First-principles data

TM gives CuAuSb2O2Se2 (P-4m2, no. 115) a volume of 16.7 Å³ per atom.
rev-vdW-DF2 gives tetragonal CHN (at a pressure of 2 GPa) a volume of 10.8 Å³ per atom.
optPBE-vdW predicts that Sn4SiCGe4 (P1) (-0.5% biaxial strain in the (001) plane) has a volume of 24.9 Å³ per atom.
DFT (r2SCAN) predicts that Ca2AgSbS4 (Imma) (Imma order with 46% unlike pairs) has a volume of 22.4 Å³ per atom.
DFT-LDA predicts that CuAu5 (P-62m, no. 189) has a volume of 16.0 Å³ per atom.
hybrid DFT (HSE06) predicts that GeHfO3 (Pm-3m, no. 221) (at a pressure of 12 GPa) has a volume of 12.8 Å³ per atom.
HISS predicts that D019 Ir3W has a volume of 14.1 Å³ per atom. In the lab, Ir3W (P63/mmc) shows a volume of 14.35 Å³/atom (diffraction).
OFR2 predicts that KCsH2Cl4 (I422, no. 97) has a volume of 26.0 Å³ per atom.
hybrid DFT (HSE06) predicts that MgAgCuSiSe2Te2 (C2, no. 5) has a volume of 26.5 Å³ per atom.
vdW-DF2 predicts that Al4ZrTa (F-43m, no. 216) has a volume of 17.4 Å³ per atom.
HSE12s gives CoRu3WSi5 (P4mm, no. 99) (under biaxial strain of +1.2% in the (001) plane) a volume of 12.2 Å³ per atom.
HSE06+D3 predicts that PF3 (Ama2, no. 40) has a volume of 18.2 Å³ per atom.
DFT (r2SCAN) predicts that NpSb (P4/mmm) (remark: doubtful: it relaxed to a cell whose proportions differ from the given one's by over 8%) has a volume of 27.8 Å³ per atom. Experimentally, NpSb (Fm-3m) has a volume of 30.58 Å³/atom (diffraction).
SevenNet-l3i5 (machine-learned potential) predicts that Pd3Mg7 (Im-3m) has a volume of 20.2 Å³ per atom.
PET-OMat-S (machine-learned potential) gives InGa4N2As3 (Imm2) a volume of 19.2 Å³ per atom.
vdW-DF-cx predicts that SrCO3 (R32) has a volume of 14.5 Å³ per atom. Experimentally, SrCO3 (Pnma) has a volume of 12.95 Å³/atom (diffraction).